First-principles data

r²SCAN predicts that YScN₂ (100) (space group P4/nmm) (film thickness 5.0 Å) has a surface energy of 2.83 J/m².
optB88-vdW predicts that HfTiSi₄ (010) (space group Amm2) (film thickness 3.6 Å) (remark: doubtful: it includes the strain energy of another functional's geometry) has a surface energy of 2.10 J/m².
Experimentally, the (110) surface of GaAs (F-43m) has an ionisation energy of 5.47 eV (single crystal, (110) face, cleaved surface, photoelectric yield spectra). DFT-LDA gives a (110)-oriented surface of GaAs (gallium monoarsenide) (film thickness 10.2 Å) an ionization potential of 5.13 eV.
When PtSi (Pnma) is measured, the volume is 14.95 Å³/atom (diffraction). GGA-PBE gives MnP-type platinum monosilicide a volume of 15.4 Å³ per atom.
GGA-PBE gives a neutral Nb-site vacancy (VNb) in C11b niobium disilicide (supercell of 27 atoms) a density of states within about 0.4 eV of the Fermi level of 0.439 states/eV per atom.
r²SCAN predicts that C replacing N (CN) (site 2 of 2) in beta-trisilicon tetranitride (doped with 12.5% carbon) has a lattice constant a of 7.739 Å, a lattice constant c of 2.879 Å, a mean distance from the doped site to its 3 nearest neighbours of 1.836 Å and a change in volume per atom of 2.657 %.
GGA-PBEsol gives Al4PSb2As (space group Pmm2) a Vickers hardness (empirical estimate) of 5.178 GPa, a longitudinal speed of sound in a polycrystal of 5.413 km/s, a transverse speed of sound in a polycrystal of 3.021 km/s and an elastic Debye temperature of 341.3 K.
GGA-PBEsol predicts that neutral Ge on the Sn site (GeSn) (next to 1 Ge and 3 Si) in SnSiGe₂ (space group P3m1) (supercell of 32 atoms) has a mean outward shift of the defect site's first shell of neighbours of -0.117 Å and a largest shift of a host atom of 0.136 Å.